SnGe6Si9 [Pm, no. 6], neutral Li interstitial, 32-atom cell by r2SCAN meta-GGA => largest shift of a host atom 0.060 Å
Y2SSeH2 [P-3m1], neutral H vacancy, 54-atom cell by HSE06 hybrid DFT => mean outward shift of the defect site's first shell of neighbours 0.041 Å, largest shift of a host atom 0.041 Å
Rb2SnBr2Cl4 [I4/mmm] by r2SCAN meta-GGA => mean electron mass 0.47 electron masses
V6Ga2C [I4/mmm], (101) surface, 4.4 Å film by HSE06 hybrid DFT => density of states within about 0.2 eV of the Fermi level 0.867 states/eV per atom
ScGa2AlO6 [C2/c, no. 15] by HSE06 hybrid DFT => lattice constant a 9.403 Å, lattice constant b 8.888 Å, lattice constant c 5.198 Å, density 4.751 g/cm³, mean distance to the nearest neighbour 1.860 Å, β of the conventional cell 98.44 °
infinite-layer CaCuO2, neutral F interstitial, 32-atom cell by HSE06 hybrid DFT => density of states within about 0.4 eV of the Fermi level 0.155 states/eV per atom
Al7GeC4O4 [C2/m, no. 12], far pair by TPSS (remark: doubtful: it includes the strain energy of another functional's geometry) => interaction energy of the pair (negative for attraction) -0.967 eV
Mn2CoAl2B2 [Cmmm, no. 65] by DFT (PBEsol) => volume 9.5 Å³ per atom
Pb6S5Se [Pmmm, no. 47], Sb dopant on a S site (site 3 of 3), 1 in 10 by CAM-B3LYP (remark: doubtful: the result may have an error that comes from the set-up or the analysis) => theoretical widest gap near the Fermi level 0.366 eV
ScIn3Si4O14 [R-3m, no. 166] by DFT (PBEsol) (remark: doubtful: the cell and its end members may not have kept one structure) => energy of mixing from In2Si2O7 and Sc2Si2O7 in the Fd-3m structure 8.001 meV/atom
Ge2PtS2Te2 [C2/m, no. 12], nanosheet, 3 layers by HSE06+D3 => ionization potential 5.87 eV
Y3TaO7 [C2221, no. 20] by MACE-MPA-0+D3(BJ) (machine-learned potential) => volume 13.4 Å³ per atom [observed: volume = 13.17 Å³/atom (diffraction)]
Au3Cu5Sn8 [P3m1, no. 156], neutral Cu vacancy (site 4 of 5), 48-atom cell, from the pure elements by SevenNet-0 (machine-learned potential) => defect formation energy 0.24 eV
TiVAl2 [P4/mmm, no. 123] by HSE06 hybrid DFT => density of states within about 0.2 eV of the Fermi level 0.419 states/eV per atom, mean Fermi velocity 4.775 10⁵ m/s
Na2PdSe2 [Cmc21, no. 36], (1 0 0) face, 3.7 Å film by HSE06 hybrid DFT => theoretical band gap 2.06 eV
CsAgBiCl6 [C2, no. 5], (1 0 0) face, 10.7 Å film by HSEsol => theoretical band gap 0.00 eV
Pt3Al [I4/mcm, no. 140] by r2SCAN-L => density of states within about 0.4 eV of the Fermi level 0.516 states/eV per atom
Li2SnS3 [C2/c, no. 15], neutral Sn-on-S antisite (site 2 of 3), 24-atom cell, from the pure elements by MACE-MPA-0 (machine-learned potential) => defect formation energy 1.73 eV
SrZnC2N4 [P21/m, no. 11], neutral Sr vacancy, 32-atom cell by DFT-LDA (remark: doubtful) => theoretical widest gap near the Fermi level 3.317 eV
Cu2CdSnS4 [Pmn21] by HSE06 hybrid DFT (remark: doubtful) => theoretical widest gap near the Fermi level 1.266 eV [observed: Cu2CdSnS4 (I-42m): band gap = 1.45 eV]
RbGeBr2I [P21/m], Te substituting for I, 1 in 6 by HSE06 hybrid DFT (remark: doubtful: it includes the strain energy of another functional's geometry) => substitution energy 1.67 eV
Nb5Te [Cmmm] by DFT (PBEsol) => density of states within about 0.2 eV of the Fermi level 0.731 states/eV per atom
Y3Ru3Ga8 [C2/m, no. 12] by r2SCAN meta-GGA => lattice constant a 13.17 Å, lattice constant b 9.674 Å, lattice constant c 4.165 Å
Nb2Fe3Co [R-3m], Ru substituting for Fe, 1 in 12 by TM (remark: doubtful: it includes the strain energy of another functional's geometry) => substitution energy 0.08 eV
Ta2NbV2N5 [P3m1, no. 156], Mo dopant on a vanadium site (site 1 of 2), 1 in 8 by HSE06 hybrid DFT (remark: doubtful: it includes the strain energy of another functional's geometry) => substitution energy 1.55 eV
Ru2PtCuAl2 [P4/mmm, no. 123], (1 1 0) face, 8.5 Å film by DFT (PBEsol) => surface energy 1.96 J/m²
α-dimagnesium tricarbide, (0 0 1) face, 9.3 Å film by HISS => electron affinity 2.21 eV
Ca4YIn5 [P4/mmm, no. 123], (1 1 0) face, 5.4 Å film by DFT-LDA => work function 3.42 eV
SrAg5In [I-4m2, no. 119], (1 0 0) face, 3.6 Å film by vdW-DF-C09 (remark: doubtful) => density of states within about 0.2 eV of the Fermi level 0.425 states/eV per atom
TiTa2VSi8 [C2], neutral Si vacancy (next to 2 Si, 4 Ta and 2 Ti), 36-atom cell, from the pure elements by PET-OMat-S (machine-learned potential) => defect formation energy 0.12 eV
Ti2GaN MAX phase, W dopant on a Ti site, 1 in 16 by SG4 (remark: doubtful: it includes the strain energy of another functional's geometry) => substitution energy 2.20 eV
LaTaGe [P4/nmm, no. 129], (1 0 0) face, 4.0 Å film by r2SCAN+SOC => work function 3.08 eV